Computed values

PBEsol predicts that VMoSiC<sub>3</sub> in P3m1 has a calculated E<sub>gap</sub> of 0.0 eV.
r2SCAN50 predicts that ordered Mg<sub>0.5</sub>Zn<sub>0.5</sub>In<sub>2</sub>Se<sub>4</sub> in R3m has a calculated E<sub>gap</sub> of 3.2 eV.
LDA predicts that Li6PO5Br in F-43m has a calculated E<sub>gap</sub> of 5.6 eV.
r2SCAN predicts that AgCo<sub>7</sub> in P-6m2 has a calculated E<sub>gap</sub> of 0.0 eV.
HSE06 predicts that MgHg3SSe3 in P3m1 has a calculated E<sub>gap</sub> of 0.6 eV.
HSEsol predicts that ordered Cd<sub>0.5</sub>Zn<sub>0.5</sub>Se<sub>0.25</sub>Te<sub>0.75</sub> in Fmm2 (C2 ordered phase) has a calculated E<sub>gap</sub> of 1.5 eV.
HSEsol gives stibivanite-2M (Sb<sub>2</sub>VO<sub>5</sub>) ((001)-layered antiferromagnetic order) a calculated E<sub>gap</sub> of 3.3 eV.
N12-SX predicts that CuPS<sub>3</sub> in P4<sub>2</sub>/mnm (at 3 GPa) has a calculated E<sub>gap</sub> of 2.3 eV. When CuPS3 (P42/mnm) at ambient pressure is measured, the band gap is 2.2 eV (298 K, UV-vis diffuse reflectance).
TM gives Fe<sub>3</sub>PtNi<sub>4</sub> in C2/m (biaxially strained by -4.5% in the (010) plane, cell otherwise fixed) a calculated E<sub>gap</sub> of 0.0 eV.
HSE03 predicts that TiNb<sub>4</sub>C<sub>4</sub> in I4/m (+2% strain along [110], no Poisson relaxation) has a calculated E<sub>gap</sub> of 0.0 eV.
HSE06+D3(BJ) predicts that zinc-blende mercury oxide has a calculated E<sub>gap</sub> of 0.0 eV. Experimentally, HgO (Pnma) has a band gap of 2.15 eV (300 K).
HSE06 gives Ga<sub>4</sub>In<sub>3</sub>P<sub>5</sub>As<sub>2</sub> in R3m ((0001) biaxial strain, ε = -1.5%) a calculated E<sub>gap</sub> of 1.0 eV.
PBEsol gives FeCo4Mn in P6/mmm a calculated E<sub>gap</sub> of 0.0 eV.
r2SCAN+rVV10 predicts that WNb<sub>2</sub>S<sub>2</sub>Se<sub>2</sub>Te<sub>2</sub> in P3m1 has a calculated E<sub>gap</sub> of 0.0 eV.
LDA predicts that TaW<sub>2</sub>Mo<sub>8</sub> in C2/m has a calculated E<sub>gap</sub> of 0.0 eV.
SCAN+rVV10 predicts that In<sub>3</sub>B<sub>3</sub>N<sub>4</sub>P<sub>2</sub> in Amm2 has a calculated E<sub>gap</sub> of 0.0 eV.
LDA predicts that Co<sub>4</sub>Al<sub>3</sub>Ge in Pmmm (-1% axial strain in the [001] direction) has a calculated E<sub>gap</sub> of 0.0 eV.
evGW@r2SCAN predicts that Mg<sub>3</sub>Ga<sub>2</sub>O<sub>6</sub> in R3m has a calculated E<sub>gap</sub> of 5.3 eV.
r2SCAN gives Ge<sub>3</sub>SeTe<sub>2</sub> in Pmmn (-1.2% axial strain in the [100] direction) a calculated E<sub>gap</sub> of 0.2 eV.
HSE03 gives ordered AlP<sub>0.2</sub>As<sub>0.8</sub> in Imm2 a calculated E<sub>gap</sub> of 1.9 eV.
vdW-DF-cx gives PdPtB in Pmn2<sub>1</sub> a calculated E<sub>gap</sub> of 0.0 eV.
PBEsol+DMFT gives V2GaO6 in C2/m a calculated E<sub>gap</sub> of 0.0 eV.
LDA gives WRuCoAl9 in R3 a calculated E<sub>gap</sub> of 0.0 eV.
revM11 predicts that BaScSiF in P4/nmm has a calculated E<sub>gap</sub> of 5.6 eV.
DD-r2SCANH gives C<sub>4</sub>H<sub>12</sub>F<sub>4</sub>O<sub>2</sub>Se<sub>2</sub>Sn<sub>2</sub> in P-1 (at 1.5 GPa) a calculated E<sub>gap</sub> of 6.1 eV.
PBEsol predicts that BiNbO<sub>4</sub> (bismuth orthoniobate) in C2/c ((010) biaxial strain, ε = +1.5%) has a calculated E<sub>gap</sub> of 2.6 eV. Measurements on unstrained BiNbO4 (phase not stated) find a band gap of 2.6 eV.
PBEsol+DMFT predicts that W<sub>7</sub>Ni in Im-3m has a calculated E<sub>gap</sub> of 0.0 eV.
LDA predicts that GeSe<sub>2</sub> (germanium(IV) selenide) in I-42d (at 2 GPa) (remark: doubtful: it relaxed to a cell whose proportions differ from the given one's by over 8%) has a calculated E<sub>gap</sub> of 0.8 eV. In experiments on GeSe2 (amorphous) at ambient pressure, the optical gap is 2.1 eV (298 K).
r2SCAN+D3(BJ)+SOC gives ZrTi2WC4 in C2/m a calculated E<sub>gap</sub> of 0.0 eV.
BEEF-vdW predicts that Ca<sub>2</sub>IrNi<sub>3</sub>P<sub>4</sub> in P-4m2 has a calculated E<sub>gap</sub> of 0.0 eV.
vdW-DF gives MnAl<sub>12</sub> in Im-3 ((001) biaxial strain, ε = -1.5%) a calculated E<sub>gap</sub> of 0.0 eV.
HSE06 predicts that CoAl<sub>5</sub> in P4/mmm has a calculated E<sub>gap</sub> of 0.0 eV.